Crystal	Space group	Case	Method	Remark	Result	observed
α-GeTe	-	-	GW (G0W0 from PBE)	-	calculated E_gap 0.38 eV	optical gap = 0.8 eV (crystalline, approximate absorption edge, probably Burstein-shifted above the true gap)
FeCoNi2	R3m, #160	external pressure of 3 GPa	GGA-PBEsol	-	volume per atom 10.6 A^3/atom	-
IrAgCdSn	P21, #4	-	revPBE	-	average DOS within approximately ±0.2 eV of the Fermi level 0.244 states/eV per atom	-
ZnSnPAs	P3m1, #156	-	HSE	-	calculated E_gap 0.57 eV	-
chalcopyrite CdSnSb2	-	-	GGA-PBEsol	-	formation energy per atom 0.01 eV per atom	-
ordered Cd0.5Hg0.5Se0.25Te0.75	Cm, #8	-	Stillinger-Weber (force field)	-	min. optical phonon freq. at Γ (imag. as negative) 46.69 cm^-1	-
Cu3Au-type MnPt3	-	external pressure of 3 GPa	GGA-PBE	-	lattice constant a 3.910 Å; density 17.78 g/cm^3; average distance from each atom to its closest neighbor 2.765 Å; minimum distance from Mn to its nearest neighbors 2.765 Å; d_max from Mn to its first coordination shell 2.765 Å; ΔV/V -1.345 %	MnPt3 (Cu3Au type, Pm-3m) at ambient pressure: a = 3.89 Å (X-ray diffraction)
Ba3HfTi2O9	P4/mmm	at 6 GPa	DFT-LDA	doubtful	harmonic mean of the directional hole effective masses 1.135 m_0	-
O3-type NaCoO2	-	-4.5% uniaxial deformation along [0001], cell otherwise fixed	GGA-PBE	-	calculated E_gap 1.09 eV	-
TaWS2Te2	Cm, #8	uniaxial strain ∥ [010]: +1%	r²SCAN+D3(BJ)	-	volume per atom 22.1 A^3/atom	-
GaAlS3	Cc, #9	+0.75% (001) biaxial strain	GGA-PBEsol	-	volume per atom 21.5 A^3/atom	-
Bi4OSe5	-	atomically thin sheet	r²SCAN	doubtful: it includes the strain energy of another functional's geometry	formation energy per atom -0.49 eV per atom	-
matlockite-type BaFBr	-	-	HSE06@PBE	-	calculated E_gap 5.98 eV	band gap = 8.3 eV (excitation spectrum threshold)
ordered AlSb0.25P0.25As0.5	Pm, #6	uniaxial strain ∥ [001]: +1.5%	GGA-PBEsol	-	calculated smallest direct gap 0.565 eV	-
Sc2InAl2N5	C2/m	-	GGA-PBEsol	doubtful	harmonic mean of the directional hole effective masses 0.690 m_0	-
CuSnO2	P4mm, #99	-	r²SCAN+D3(BJ)	-	average DOS within approximately ±0.2 eV of the Fermi level 0.293 states/eV per atom; Fermi velocity averaged over the Fermi surface 4.395 10⁵ m/s	-
ordered Zr2Ga0.5Al0.5C	P-6m2, #187	-	DFT-LDA	-	average DOS within approximately ±0.2 eV of the Fermi level 0.343 states/eV per atom	-
TaMoIr2	P4/mmm, #123	-	MACE-MPA-0 (machine-learned potential)	-	volume per atom 15.5 A^3/atom	-
In3GaAs4	Pm	-	GGA-PBE	-	average distance from the As site to its 4 nearest neighbors 2.635 Å	-
ordered Ga0.5In0.5N	R-3m, #166	-	LDA (VWN)	-	calculated smallest direct gap 0.491 eV	Ga0.5In0.5N (alloy, wurtzite, P63mc): band gap = 1.75 eV (film, 295 K, optical absorption)
Te	C2/m, #12	-	WC	doubtful: it relaxed to a cell whose proportions differ from the given one's by over 8%	average DOS within approximately ±0.2 eV of the Fermi level 0.553 states/eV per atom; Fermi velocity averaged over the Fermi surface 9.323 10⁵ m/s	-
β-Zn2V2O7	-	external pressure of 12 GPa	PET-OMAD-S (machine-learned potential)	-	volume per atom 10.9 A^3/atom	Zn2V2O7 (C2/m) at ambient pressure: volume = 12.71 Å³/atom (diffraction)
rhombohedral KNbO3	R3m	-	GGA-PBEsol	-	average high-frequency dielectric constant 5.576	KNbO3 (Amm2): electronic permittivity = 4.5 (single crystal, at 1060 nm, square of refractive index at 1.06 um)
W2MoN3	P-6m2, #187	+1% (0001) biaxial strain	GGA-PBEsol	-	average DOS within approximately ±0.2 eV of the Fermi level 0.534 states/eV per atom; strain energy Es 4.257 meV atom⁻¹; ⟨σ∥⟩ (tension positive) 6.656 GPa	-